CsTiNbO5 (Pnma) / r2SCAN+rVV10 / shear modulus μ 41 GPa / tensile modulus 104 GPa
α-uranium disilicide / r2SCAN meta-GGA / E_form -0.41 eV atom⁻¹; vs experiment: formation enthalpy -131 kJ/mol (direct-reaction calorimetry)
α″-Fe8N, transition: Curie / r2SCAN linear response, mean field / TC^MFA (linear response) 2304 K
tetragonal AgScSe2 (I41md) / r2SCAN+rVV10 / E_form -1.22 eV atom⁻¹
monoclinic Tl2CO3·H2O (C2) / r2SCAN meta-GGA / calculated density 6.29 g/cm3 / energy above the convex hull of competing phases 33 meV/atom / E_coh 4.22 eV atom⁻¹
monoclinic lithium chloride monoammoniate (Li(NH3)Cl) (P21) / optB86b-vdW / computed ΔE (lowest direct gap − fundamental gap, free-standing 1L) 0.00 eV / monolayer ionization potential 5.72 eV / vacuum level difference across the freestanding monolayer 0.00 eV / computed Eg(monolayer) − Eg(bulk) -0.79 eV / areal magnetization of an isolated monolayer 0 μB per nm²
tetragonal K2InBrF4 (P4/mmm) / r2SCAN meta-GGA / calculated density 4.11 g/cm3 / energy above the convex hull of competing phases 61 meV/atom / E_coh 3.76 eV atom⁻¹
tetragonal Sr2Cr3As2O2 (I4/mmm) / r2SCAN+rVV10 / E_form -1.59 eV atom⁻¹
double perovskite Cs2AgInBr6 (Fm-3m) / optB86b-vdW / calculated density 4.83 g/cm3 / energy above the convex hull of competing phases 2 meV/atom
tetragonal platinum(IV) bromide (PtBr4) (I41/a) / r2SCAN+rVV10 / E_form -0.32 eV atom⁻¹; vs experiment: PtBr4 (Pbca): formation enthalpy -40.6 kcal/mol (298 K)
orthorhombic BaZn5 (Cmcm) / r2SCAN meta-GGA / E_form -0.26 eV atom⁻¹
cubic Sc2NiPt (Fm-3m) / DFT (PBEsol) / thermal pressure coefficient at 300 K (PBEsol) 5.20 MPa/K
rhombohedral Ag2Pb3Se4 (R-3m) / HSE06 hybrid DFT / computed Eg 0.95 eV
FeSi-type rhenium monosilicide / DFT (PBE) / shear modulus μ 93 GPa / tensile modulus 247 GPa
LuNi4Cu (P-6m2) / DFT (PBE) / calculated density 9.66 g/cm3 / energy above the convex hull of competing phases 9 meV/atom / E_coh 4.75 eV atom⁻¹ / density of states at the Fermi level 1.16 per eV per atom
monoclinic Pd5Pb3 (C2/c) / r2SCAN meta-GGA / computed Eg 0.00 eV
LaMnO3 (Pnma) / r2SCAN+U / largest site-resolved magnetic moment 3.51 Bohr magnetons / saturation magnetization 0.77 T / absolute value of the spin polarization at EF 100 % / energy of the lowest non-ferromagnetic order relative to the ferromagnetic state 20 meV per magnetic atom; vs experiment: ordered moment 3.7 μB (orthorhombic, for Mn, 4.2 K)
orthorhombic Ca2ZnP2 (Cmc21) / r2SCAN meta-GGA / calculated density 3.14 g/cm3 / energy above the convex hull of competing phases -66 meV/atom / E_coh 3.65 eV atom⁻¹
trigonal cesium silver antimony iodide (Cs2AgSbI6) (P-3m1) / r2SCAN+rVV10 / calculated density 4.99 g/cm3 / energy above the convex hull of competing phases 11 meV/atom / E_coh 2.57 eV atom⁻¹
SiBO3F (R3) / DD-r2SCANH / computed Eg 13.06 eV
hexagonal Mg2OsSi (P63/mmc) / r2SCAN meta-GGA / mean atomic volume 16.8 Å³ per atom
CsAgF3 perovskite / HSE06 hybrid DFT / E_form -1.91 eV atom⁻¹
orthorhombic ZrVP (Pnma) / r2SCAN meta-GGA / net magnetic moment μ 0.00 μB per atom
cubic CsAuO2 (Im-3m) / DD-r2SCANH with spin-orbit coupling / Eg^dir − Eg (DD-r2SCANH) 0.00 eV
rhombohedral titanium oxyfluoride (TiOF2) (R-3) / r2SCAN meta-GGA / calculated density 2.41 g/cm3 / E_coh 5.83 eV atom⁻¹; vs experiment: TiOF2 (cubic, Pm-3m): density 3.09 g/cm³ (X-ray diffraction)
SnI2F2 (Cmce) / HSE06 with spin-orbit coupling / HSE06 band-gap energy (SOC included) 1.03 eV / HSE06 spin splitting at the valence band maximum 0.000 meV / HSE06 Rashba coefficient αR at the VBM 0.00 eV Å / CB-edge spin splitting Δc from HSE06 0.000 meV / Rashba parameter at the conduction band minimum (HSE06) 0.00 eV Å / valley splitting Δv of the valence band edge at the HSE06 level 0.000 meV
trigonal Mn5Be7 (P-3m1) / r2SCAN meta-GGA / computed Eg 0.00 eV
monoclinic Li3AlS3 (C2) / HSE06 hybrid DFT / computed Eg 4.78 eV
hexagonal GdPtCu3Zn (P-6m2) / r2SCAN meta-GGA / net magnetic moment μ 0.00 μB per atom
tetragonal KMgP (P4/nmm) / r2SCAN+rVV10 / bulk modulus K 35 GPa
monoclinic lithium cyanate (LiOCN) (Cm) / r2SCAN+rVV10 / bulk modulus K 41 GPa
triclinic boron phosphate (BPO4) (P1) / r2SCAN meta-GGA / electronic dielectric permittivity εel (r2SCAN meta-GGA) 2.54; vs experiment: BPO4 (tetragonal I-4): electronic permittivity 2.7 (single crystal, in the basal plane, 300 K, FTIR reflectivity)